Calculated properties

We ran DFT (PBE) on Ba$_3$Ti$_3$O$_{10}$ in P4/mmm and found that its magnetic moment per atom is 0.00 μB/atom.
When CsInSe2 in C2 is calculated with DFT (PBE), the magnetic moment per atom is 0.00 μB/atom.
When Li$_2$HfWO$_6$ in R3 is calculated with HSE06 hybrid DFT, the calculated direct gap E$_g$^dir is 4.74 eV.
When BaLaCu$_4$O$_8$ in Immm is calculated with r2SCAN meta-GGA (remark: the magnetic order is undecided), the magnetic moment per atom is 0.07 μB/atom.
We ran r2SCAN meta-GGA on Fe$_2$OsAs$_6$ in Pnnm and found that its energy above the convex hull of competing phases is 14 meV atom⁻¹.
We ran HSE06 hybrid DFT on SrMg$_2$As$_2$ in I4/mmm and found that its calculated direct gap E$_g$^dir is 1.74 eV.
We ran r²SCAN+rVV10 on sodium tetrathiovanadate in P$\bar{4}$2$_1$c (remark: the crystal is unstable) and found that its decomposition energy for release of solid S is 0.62 eV per S atom.
When NaCuNb$_2$S$_4$ in P3m1 is calculated with r2SCAN meta-GGA, the magnetic moment per atom is 0.00 μB/atom.
When Ba3Lu2O6 in R-3c is calculated with DFT (PBEsol), the enthalpy of formation is -3.08 eV per atom.
When Cs2P3 in Fmmm is calculated with HSEsol, the V/N is 34.8 Å^3/atom. Measurements on it find a volume of 35.29 Å³/atom (diffraction).
We ran r²SCAN+rVV10 on Ge3O4F4 in P21 and found that its shear modulus is 31 GPa and its modulus of elasticity in tension is 76 GPa.
We ran HSE06 hybrid DFT on CsFeO2 in Pca21 and found that its calculated direct gap E$_g$^dir is 4.87 eV and its volumetric mass density is 4.91 g/cc.
When CuCr$_2$TeS$_2$Cl in P4$_1$ is calculated with r2SCAN meta-GGA, the volumetric mass density is 4.66 g/cc, the energy above the convex hull of competing phases is 52 meV atom⁻¹ and the cohesive energy per atom is 3.72 eV per atom.
We ran r²SCAN+rVV10 on Cs$_3$SbS$_2$F$_4$ in P3m1 and found that its enthalpy of formation is -2.14 eV per atom.
When magnesium nitride chloride in P4/nmm is calculated with HSE06 hybrid DFT, the calculated direct gap E$_g$^dir is 2.05 eV.
When Pb(AsF$_6$)F in P$\bar{1}$ is calculated with r²SCAN+rVV10, the ΔE$_{hydrolysis}$ (to HF) is 0.20 eV per H₂O.
When CaSnGeO$_5$ in C2/c is calculated with r2SCAN meta-GGA, the magnetic moment per atom is 0.00 μB/atom.
When antifluorite dirubidium oxide in Fm$\bar{3}$m is calculated with DFT (PBE), the V/N is 27.0 Å^3/atom. When it is measured, the volume is 25.52 Å³/atom (diffraction).
We ran r²SCAN+rVV10 on AuIn$_3$Sb$_2$Te$_2$ in P$\bar{4}$m2 and found that its volumetric mass density is 6.39 g/cc, its energy above the convex hull of competing phases is 71 meV atom⁻¹, its cohesive energy per atom is 3.01 eV per atom and its DOS at the Fermi level is 0.00 per eV per atom.
We ran r²SCAN+rVV10 on CuSe$_2$Cl in P2$_1$/c and found that its calculated energy band gap is 0.71 eV. In the lab, it shows a band gap of 1.45 eV.
When LiZn$_2$BO$_4$ in I$\bar{4}$2m is calculated with r2SCAN meta-GGA, the V/N is 9.5 Å^3/atom.
We ran r2SCAN meta-GGA on Sr$_2$MnGaO$_5$ in Cmc2$_1$ and found that its enthalpy of formation is -2.57 eV per atom.
We ran r²SCAN+U on SrCrSi$_2$O$_6$ in P4/m and found that its volumetric mass density is 3.43 g/cc.
When trititanium tetranitride in I4/mmm is calculated with r2SCAN meta-GGA, the magnetic moment per atom is 0.00 μB/atom.
We ran r2SCAN meta-GGA on SrGe2N2 in P-3m1 and found that its V/N is 16.8 Å^3/atom.
We ran DFT (PBE) on ordered Ta$_{0.5}$Nb$_{0.5}$B in Pmc2$_1$ and found that its V/N is 11.4 Å^3/atom.
We ran r2SCAN meta-GGA on YNaCs2H6 in Fm-3m, No. 225 and found that its V/N is 19.8 Å^3/atom.
We ran r2SCAN meta-GGA on Tl$_2$ReF$_6$ in P$\bar{3}$m1 and found that its calculated direct gap E$_g$^dir is 2.64 eV.
We ran r2SCAN meta-GGA on Ca$_2$YTaO$_6$ in R3 and found that its bulk modulus B$_0$ is 129 GPa.
We ran r²SCAN+rVV10 on Bi$_2$TeBr in R$\bar{3}$m and found that its V/N is 35.8 Å^3/atom.
We ran r²SCAN+rVV10 on CsFeCu$_3$As$_2$ in Pnma (remark: the magnetic order is undecided) and found that its magnetic moment per atom is 0.00 μB/atom.
When SrRh$_4$Si$_4$ in P4$_2$/nmc is calculated with r2SCAN meta-GGA, the enthalpy of formation is -0.83 eV per atom.